{"formula": "monoclinic NiFeF6", "sg": "P21/c, #14", "xc": "r2SCAN+U", "density [g/cm^3]": 3.98, "ΔE vs. competing phases [meV atom⁻¹]": 28}
{"formula": "orthorhombic ZnPdPt2O6", "sg": "Cmmm, #65", "xc": "r2SCAN", "density [g/cm^3]": 9.80, "ΔE vs. competing phases [meV atom⁻¹]": -34, "crystal binding energy relative to isolated atoms [eV/atom]": 4.26}
{"formula": "tetragonal ZrMnFeIr5", "sg": "P4/mmm, #123", "xc": "r2SCAN", "ΔEf [eV/atom]": -0.5}
{"formula": "elpasolite Cs2NaScF6", "sg": "Fm-3m", "xc": "r2SCAN", "density [g/cm^3]": 4.33, "ΔE vs. competing phases [meV atom⁻¹]": -34, "crystal binding energy relative to isolated atoms [eV/atom]": 4.76}
{"formula": "chalcopyrite CdSnP2", "xc": "r2SCANh", "ΔEf [eV/atom]": -0.2, "measured": "formation enthalpy = -89.8 kJ/mol"}
{"formula": "K4Pb3O8", "sg": "R-3m", "xc": "r2SCAN", "average volume per atom [Å³/atom]": 16}
{"formula": "ScAsO3", "sg": "R3m", "xc": "r2SCAN+rVV10", "ΔEf [eV/atom]": -2.6}
{"formula": "O3-NaScO2", "xc": "r2SCAN", "compression modulus [GPa]": 115}
{"formula": "Rb2Co2O5", "sg": "R32", "xc": "r2SCAN", "ΔEf [eV/atom]": -1.3}
{"formula": "monoclinic TlGeTe2", "sg": "C2/c, #15", "xc": "r2SCAN+rVV10", "compression modulus [GPa]": 29}
{"formula": "layered perovskite Li2SrTa2O7", "sg": "I4/mmm, #139", "xc": "r2SCAN+rVV10", "density [g/cm^3]": 6.84, "ΔE vs. competing phases [meV atom⁻¹]": -1, "crystal binding energy relative to isolated atoms [eV/atom]": 6.57}
{"formula": "orthorhombic Fe2CuAl5", "sg": "Pnnm, #58", "xc": "r2SCAN", "computed band gap [eV]": 0.0}
{"formula": "Ti2TaNb3", "sg": "P4mm", "xc": "PBE", "density [g/cm^3]": 8.61, "ΔE vs. competing phases [meV atom⁻¹]": 36, "crystal binding energy relative to isolated atoms [eV/atom]": 6.57, "N(EF) [per eV per atom]": 1.87}
{"formula": "K3CoF6", "sg": "P21/c", "case": "anion: F", "xc": "r2SCAN+U", "ΔE_hydrolysis (to HF) [eV per H₂O]": -0.20}
{"formula": "monoclinic Na2BiSbSe4", "sg": "P2/m, #10", "case": "ion: Na, by: vacancy", "xc": "the learned potential PET-MAD (on structures that it relaxed and DFT didn't)", "MLIP energy barrier for sodium migration via the vacancy mechanism [eV]": 0.77}
{"formula": "Eu(OH)2Cl", "sg": "P21/m", "xc": "the Hubbard-I limit (on PBEsol, with multiplets scaled to measurement)", "rare-earth valence (Hubbard-I)": 3, "ΔCT (occupied bands → 4f states) [eV]": 3.25}
{"formula": "orthorhombic CuGe4P3", "sg": "Pmm2, #25", "xc": "HSE06", "computed band gap [eV]": 0.0}
{"formula": "orthorhombic Mn3Fe2B2", "sg": "Amm2, #38", "xc": "r2SCAN", "density [g/cm^3]": 6.96, "ΔE vs. competing phases [meV atom⁻¹]": 72, "crystal binding energy relative to isolated atoms [eV/atom]": 4.68, "N(EF) [per eV per atom]": 0.48}
{"formula": "hexagonal NaCoGeO4", "sg": "P-6, #174", "case": "NSP calculation", "xc": "r2SCAN", "ΔEf [eV/atom]": -1.7}
{"formula": "hexagonal BaFe2Al9", "sg": "P6/mmm, #191", "xc": "r2SCAN", "modulus of rigidity [GPa]": 49, "elastic modulus (E) [GPa]": 121}
{"formula": "monoclinic Tl2ZnF8", "sg": "C2/m, #12", "xc": "r2SCAN+rVV10", "compression modulus [GPa]": 77}
{"formula": "V4WGaC4", "sg": "P-6m2", "xc": "r2SCAN", "compression modulus [GPa]": 259}
{"formula": "tetragonal Sc2Pd2Pb", "sg": "P4/mbm, #127", "xc": "r2SCAN", "average volume per atom [Å³/atom]": 19}
{"formula": "larnite (Ca2SiO4)", "xc": "DD-r2SCANH", "DD-r²SCANH Eg(min. direct) − Eg(fundamental) [eV]": 0.00}